With MS2, we obtain for CdI2-type VCl₂ (P3̄m1, #164) a calculated least direct gap of 2.83 eV.

Calculations on O6 Rb1 Te2 Y1 (Pnma, #62) with HSEsol yield a formation energy of -1.96 eV per atom.

With r2SCANh, we obtain for NiWO4 (P2/c) (on the r2SCAN+U structure) a calculated least direct gap of 3.66 eV. When NiWO4 (P2/c) is measured, the smallest direct gap is 3.0 eV (nanostructure, UV-Vis-NIR absorbance).

Calculations on fluorite CdF₂ (Fm3̄m, #225) with r2SCAN+D4 (remark: without LO-TO splitting) yield a highest zone-center phonon frequency of 317 cm⁻¹. Measurements on it find a highest zone-centre phonon of 315 cm⁻¹ (300 K, Raman scattering).

Calculations on Cl3 Cs1 In1 (I4/m, #87) with revPBE+D3 yield a volume of 33.0 Å³ per atom.

Calculations on N2 O6 Sr1 (Pa3̄, #205) with BLYP yield a lattice constant a of 8.030 Å. When it is measured, a = 7.78 Å (293 K).

Calculations on Gd1 Pd3 (Pm3̄m, #221) with r2SCANh yield a volume of 17.4 Å³ per atom. In experiments on it, the volume is 16.98 Å³/atom (diffraction).

With HSEsol, we obtain for O21 Pb4 Se6 V2 (Fdd2, #43) a lattice constant a of 12.184 Å, a lattice constant b of 24.935 Å and a lattice constant c of 12.991 Å. Experimentally, it has a = 12.215, b = 25.029 Å (single crystal, 296 K, single-crystal X-ray diffraction, on the paper's own axes).